| Crystal | Symmetry | Case | Functional | Cell volume per atom [Å3/atom] | lab value |
|---|---|---|---|---|---|
| In2GaP3 | I-4m2, no. 119 | under 2 GPa | PET-OMat-S (machine-learned potential) | 23.8 | - |
| CuAgIn2Se2Te2 | P1, no. 1 | - | DFT (PBEsol) | 28.3 | - |
| Ba3CaS4 | Cmmm, no. 65 | - | DFT (r2SCAN) | 30.7 | - |
| Hf4Se7S | Cm, no. 8 | - | r²SCAN+rVV10 | 25.2 | - |
| fluorite CdF2 | Fm-3m, no. 225 | - | DFT (LDA) | 12.7 | volume 13.03 Å³/atom (diffraction) |
| α-MoCl3 | - | - | r²SCAN+rVV10 | 22.7 | volume 22.22 Å³/atom (diffraction) |
| Cu2GeSeTe2 | Cmc21, no. 36 | - | PET-OMat-S (machine-learned potential) | 25.8 | - |
| Hf3Al4B2 | R32, no. 155 | - | DFT (PBEsol) | 14.9 | - |
| AlSiCN | P3m1 | +1.5% biaxial strain in the (11-20) plane | DFT (r2SCAN) | 10.6 | - |
| NbAu | P21/m, no. 11 | - | BEEF-vdW | 18.2 | - |
| In3Ga3SeS2Te3 | P1, no. 1 | - | r²SCAN+D3(BJ) | 28.5 | - |
| HfZr2CN2 | I4mm, no. 107 | - | PET-OMAD-S (machine-learned potential) | 11.9 | - |
| Sb3ScSe2S2Te2 | Cm, no. 8 | - | r²SCAN+D3(BJ) | 27.2 | - |
| Ca4Co | Pm-3m, no. 221 | - | DFT (r2SCAN) | 33.9 | - |
| InP | - | biaxial ε∥ = +2%, (110) plane | GFN1-xTB (tight binding) | 27.3 | unstrained InP (F-43m): volume 25.41 Å³/atom (diffraction) |
| Ba2AlTaO6 | Fm-3m, no. 225 | under 8 GPa | DFT (r2SCAN) | 12.2 | - |
| K2SnPbF6 | Pm, no. 6 | - | DFT (PBEsol) | 20.5 | - |
| alpha-PbF2 | Pnma | - | DFT (PBEsol) | 15.7 | volume 16.01 Å³/atom (diffraction) |
| Ag2FeSnS4 | Fmm2, no. 42 | - | DFT (r2SCAN) | 22.8 | Ag2FeSnS4 (I-42m): volume 22.57 Å³/atom (diffraction) |
| SrPb3S4 | R-3m, no. 166 | [1-100] axis strained uniaxially by +0.5% | hybrid DFT (HSE06) | 27.0 | - |
| SiSSe | C2/m, no. 12 | biaxial ε∥ = -1.5%, (001) plane | SevenNet-0+D3(BJ) (machine-learned potential) | 24.6 | - |
| NaRhGa | P4/nmm, no. 129 | - | DFT (r2SCAN) | 20.6 | - |
| MgSn2S3 | P-3m1, no. 164 | - | DFT (PBEsol) | 21.8 | - |
| Nb2Pd3Pt3 | C222 | - | DFT (PBEsol) | 15.2 | - |
| RuCuGa2 | P4/mmm, no. 123 | - | PET-MAD-S 1.6 (machine-learned potential) | 13.2 | - |
| Li2GeF6 | P-31m | - | DFT (PBEsol) | 9.8 | Li2GeF6 (P321): volume 10.48 Å³/atom (diffraction) |
| AlInN2 | P-4m2, no. 115 | [100] axis strained uniaxially by +1% | SOGGA11 | 12.8 | - |
| CaHfZrIr2 | I-4m2, no. 119 | - | PET-OMAD-S (machine-learned potential) | 21.7 | - |
| SrZn2F6 | C2/m, no. 12 | - | r²SCAN+D4 | 14.5 | - |
| WRu2Ni | P4/mmm, no. 123 | [001] axis strained uniaxially by +1% | MACE-MPA-0 (machine-learned potential) | 13.6 | - |
| GaB2NAs2 | P3m1 | - | DFT (PBEsol) | 13.1 | - |
| Cu2SiS3 | Imm2, no. 44 | - | MS0 | 17.4 | - |